When TiTa2Si2 in P4/mbm is calculated with BLYP, the density of states within about 0.2 eV of the Fermi energy is 0.316 states/eV per atom.

When SnSi2 (tin silicide) in I41/amd, No. 141 is calculated with DFT-PBEsol, the min. optical phonon freq. at Γ (imag. as negative) is 66.75 cm⁻¹, the κ_l,avg (300 K) is 37.79 W/(m K), the phonon thermal conductivity perpendicular to the c-axis at 300 K is 43.01 W/(m K), the lattice thermal conductivity parallel to c (300 K) is 27.33 W/(m K) and the Tr(κ_L)/3 at 300 K with zero isotopic mass variance is 42.41 W/(m K).

When Cu2CoI4 in I-42m is calculated with WC, the maximum local spin moment is 2.016 μB.

We ran r2SCAN+D3(BJ) on CuC2P3 in Cmcm, No. 63 and found that its formation energy per atom is 0.78 eV atom⁻¹.

We ran DFT-r2SCAN on PbGe2F6 in C2/m, No. 12 and found that its lattice parameter a is 9.978 angstrom, its lattice constant b is 6.805 angstrom, its crystallographic density D_x is 5.079 g cm⁻³, its ⟨d_NN⟩ is 1.933 angstrom and its angle β between the conventional lattice vectors a and c is 99.78 deg.

When Cs2TeI4 in I4/mmm, No. 139 is calculated with DFT-HSE06 (remark: without LO-TO splitting), the highest optical phonon frequency at Γ is 126 cm⁻¹.

When YZr3N4 (yttrium zirconium nitride) in Pm-3m, No. 221 is calculated with DFT-PBEsol, the V/N is 12.3 A^3/atom.

We ran DFT-r2SCAN on Si6GeSn5 in P3m1, No. 156 and found that its V/N is 26.2 A^3/atom.

When V2In intermetallic in I4/mmm, No. 139 (-3% biaxial strain in the (001) plane) is calculated with DFT-r2SCAN, the (001) out-of-plane strain is 2.821 %.

When In6N2P3As in P3m1, No. 156 is calculated with DFT-r2SCAN, the formation energy per atom is -0.10 eV atom⁻¹.

We ran M05-2X on BaSrSi (barium strontium silicide) in F-43m, No. 216 and found that its calculated E_g is 2.16 eV.

We ran DFT-r2SCAN on Cd6S3Se2Te in P31m, No. 157 and found that its lattice parameter a is 7.440 angstrom, its unit-cell parameter c is 7.019 angstrom, its crystallographic density D_x is 5.212 g cm⁻³ and its ⟨d_NN⟩ is 2.591 angstrom.

When Rb2SiGeH6 in Pm, No. 6 is calculated with DFT-r2SCAN, the directional harmonic mean hole mass ⟨1/m_h*⟩⁻¹ is 1.121 m_e, the ω_max(Γ) of the simulation cell is 1953 cm⁻¹ and the energy of mixing ΔE_mix (reference states: RbSiH3 and RbGeH3, both in space group P21/m) is 0.298 meV/atom.

When Sc2SbSe in P4/mmm is calculated with DFT-HSE06, the V/N is 22.8 A^3/atom.

We ran DFT-PBEsol on Y2S2Te in Immm, No. 71 (remark: without LO-TO splitting) and found that its highest optical phonon frequency at Γ is 306 cm⁻¹.

When Ta2VC (tantalum vanadium carbide) in P63/mmc, No. 194 is calculated with SevenNet-0 (machine-learned potential) (remark: without LO-TO splitting), the highest optical phonon frequency at Γ is 636 cm⁻¹.

We ran mBEEF on zinc-blende GaSb in F-43m (remark: doubtful: the gap is so narrow that the bands may be crossed or inverted) and found that its calculated E_g is 0.09 eV. When it is measured, the band gap is 0.67 eV.

We ran DFT-r2SCAN on TlCsTeSe4 in Cm, No. 8 and found that its min. optical phonon freq. at Γ (imag. as negative) is 25.31 cm⁻¹.

When ScPdPtZn in F-43m is calculated with LAK, the density of states within about 0.2 eV of the Fermi energy is 0.481 states/eV per atom and the ⟨v_F⟩ is 6.260 10⁵ m/s.

We ran DFT-HSE06 on MgInAlSe4 in I-4 and found that its calculated E_g is 2.82 eV.

When Cu2ZrTe3 (copper zirconium telluride) in C2/m, No. 12 (at 2 GPa) is calculated with MACE-MPA-0 (machine-learned potential) (remark: without LO-TO splitting), the highest optical phonon frequency at Γ is 201 cm⁻¹.

When Mn8SeTe7 in P3m1 is calculated with DFT-HSE06 (remark: not the ground state), the min. optical phonon freq. at Γ (imag. as negative) is 16.74 cm⁻¹.

When InAlAsSb in Pmm2 is calculated with PET-MAD-S 1.6 (machine-learned potential), the V/N is 28.7 A^3/atom.

We ran SevenNet-0+D3(BJ) (machine-learned potential) on SnAg2SeSTe in Cc, No. 9 and found that its bulk modulus is 48 GPa.